Computed values

1. SnPt4S7Se3 (P3m1), at 6 GPa: HSE06+D3(BJ) density of states within about 0.4 eV of the Fermi level 0.070 states/eV per atom
2. Sr$_2$Ag$_2$SeTeF$_2$ (Cm): r²SCANh calculated band gap 2.16 eV
3. fluorite CaF$_2$, (110)-plane biaxial strain: +3%: LDA volume 13.3 Å³ per atom [lab value: unstrained CaF2 (Fm-3m): volume 13.59 Å³/atom (298 K, diffraction)]
4. Eu$_2$MgZnAl$_6$ (C222), (100) biaxial strain, ε$_∥$ = +3%, ε$_⊥$ = 0: r2SCAN spin polarisation near the Fermi level 51.48 %, largest spin moment on one atom 6.919 μB, energy relative to the unstrained cell 16.77 meV/atom, mean in-plane stress, positive in tension 3.901 GPa
5. HfPbO$_4$ (Cmmm): HSE06 bulk modulus 193 GPa
6. FeAg$_2$CuO$_4$ (P2/m), [010]–[001] shear strain: +2.25%: PBEsol density of states within about 0.2 eV of the Fermi level 0.488 states/eV per atom, spin polarisation near the Fermi level -52.60 %, largest spin moment on one atom 1.471 μB, energy relative to the unstrained cell 0.412 meV/atom, shear stress 0.499 GPa
7. AgCu$_2$Al$_5$ (Cm): PBEsol density of states within about 0.2 eV of the Fermi level 0.289 states/eV per atom
8. Ta$_5$Ni (C2/m): PET-OMat-S (machine-learned potential) lowest optical phonon at the zone centre (negative if imaginary) 98.51 cm⁻¹
9. BaPd$_2$ (P6/mmm): PET-OMAD-S (machine-learned potential) (remark: without LO-TO splitting) highest zone-center phonon frequency 202 cm⁻¹
10. MnRuRhGe (F-43m): MACE-MPA-0 (machine-learned potential) lowest optical phonon at the zone centre (negative if imaginary) 185.6 cm⁻¹
11. C$_{12}$H$_{12}$N$_2$Te$_2$ (P-1), under 4 GPa: rVV10 (remark: doubtful: the cell isn't fully relaxed) calculated smallest direct gap 0.968 eV
12. MgY (Pm-3m), in the MgLa lattice: BLYP (remark: doubtful) Poisson's ratio (Hill average) 0.228
13. In3BP3As (P3m1): PBEsol density of states within about 0.2 eV of the Fermi level 0.070 states/eV per atom
14. Ge$_2$SiC (R3m): AM05 (remark: doubtful: it includes the strain energy of another functional's geometry) formation energy 0.44 eV per atom
15. Ba2Al3GaSe8 (Pm): vdW-DF-C09 mean electron effective mass 0.60 electron masses
16. CaLu$_3$Se$_4$ (Cmmm), in the CaLa$_3$Se$_4$ lattice: r2SCAN density of states within about 0.2 eV of the Fermi level 0.563 states/eV per atom, shear modulus (Hill average) 14.84 GPa, Young's modulus (Hill average) 36.78 GPa, Poisson's ratio (Hill average) 0.239, longitudinal speed of sound in a polycrystal 2.571 km/s, transverse speed of sound in a polycrystal 1.505 km/s